First-principles data

[vdW-DF-C09] scacchite (MnCl₂), cell parameters taken from CdCl₂: elastic constant C44 = 6.65 GPa, largest local spin magnetic moment μ_spin = 4.648 μB, Poisson's ratio (Voigt–Reuss–Hill average) = 0.211
[DFT-r2SCAN] CsNi₂F₇ (Cmmm): largest local spin magnetic moment μ_spin = 2.100 μB
[EAM (force field)] Mg₇Ta (Fm3̄m): average volume per atom = 21.9 Å3/atom
[DFT-HSE06] MgSn3O4 (Cm): computed bandgap = 1.90 eV
[DFT-PBE] Cs₂CuInBr₆ (I4/mmm), (110) plane strained biaxially by +1.5%: average volume per atom = 35.6 Å3/atom
[DFT (LDA)] MgZnPI (P3m1): average volume per atom = 26.4 Å3/atom
[SCAN] Bi₂FeAlO₆ (R3): computed bandgap = 1.69 eV
[PBE+D3] AlB₃N₄ (Imm2), under 4.5 GPa: computed bandgap = 3.09 eV
[PET-OMat-S (machine-learned potential)] β-Pt₂Si, uniaxially strained by +3.6% along [0001]: average volume per atom = 15.1 Å3/atom [experiment: unstrained Pt2Si (I4/mmm): volume 15.49 Å³/atom (diffraction)]
[DFT-PBEsol] MgCuW2O8 (P2): heat of formation = -2.07 eV atom⁻¹
[revTPSS] Fe5Ni (P-3m1) (remark: doubtful: it includes the strain energy of another functional's geometry): heat of formation = 0.12 eV atom⁻¹
[DFT-PBEsol] ordered Mg₀.₅Zn₀.₅O (Pmc2₁), uniaxially strained by +3% along [100]: E_strained − E_unstrained = 3.870 meV per atom, axial stress under uniaxial loading (tensile positive) = 3.440 GPa
[DFT-PBE] B₂PN (P4̄m2): K0 = 221 GPa
[DFT-PBEsol] ordered In₀.₇₅Ga₀.₂₅P (Amm2), (001) plane strained biaxially by +0.75%: average volume per atom = 24.2 Å3/atom
[DFT-PBE] TbTe (I4/mmm) (remark: not the ground state): magnetization M = 0.00 μB/atom
[revPBE+D3(BJ)] InAl₂Sb₂As (P3m1): heat of formation = -0.08 eV atom⁻¹
[DFT-PBEsol] CoCu (Pmm2), (001) plane strained biaxially by -0.75%: magnetization M = 0.78 μB/atom
[DFT-r2SCAN] HfNbO4 (R-3m), +1.2% uniaxial strain along [0001]: average volume per atom = 10.5 Å3/atom
[RPBE] MgSeO₄ (Cmcm): computed direct band gap = 2.323 eV
[DFT-PBE] rhodochrosite (MnCO3) (R-3c), -3% biaxial strain in the (0001) plane: average volume per atom = 10.2 Å3/atom [experiment: unstrained MnCO3 (R-3c): volume 10.28 Å³/atom (diffraction)]
[MACE-MPA-0 (machine-learned potential)] ZrNb3Si4 (Pmm2): heat of formation = -0.39 eV atom⁻¹
[PET-MAD-S 1.6 (machine-learned potential)] ordered Sc₀.₅In₀.₂₅Al₀.₂₅N (Pmmm): average volume per atom = 10.9 Å3/atom
[DFT-PBEsol] Hg₃SnSe₂Te₂ (Pmmm): DOS near EF (about ±0.2 eV) = 0.297 states/eV per atom
[TPSS] Gd₂RuMnO₆ (Fm3̄m) (remark: doubtful): DOS near EF (about ±0.2 eV) = 0.360 states/eV per atom, spin polarisation in the vicinity of the Fermi level = -59.15 %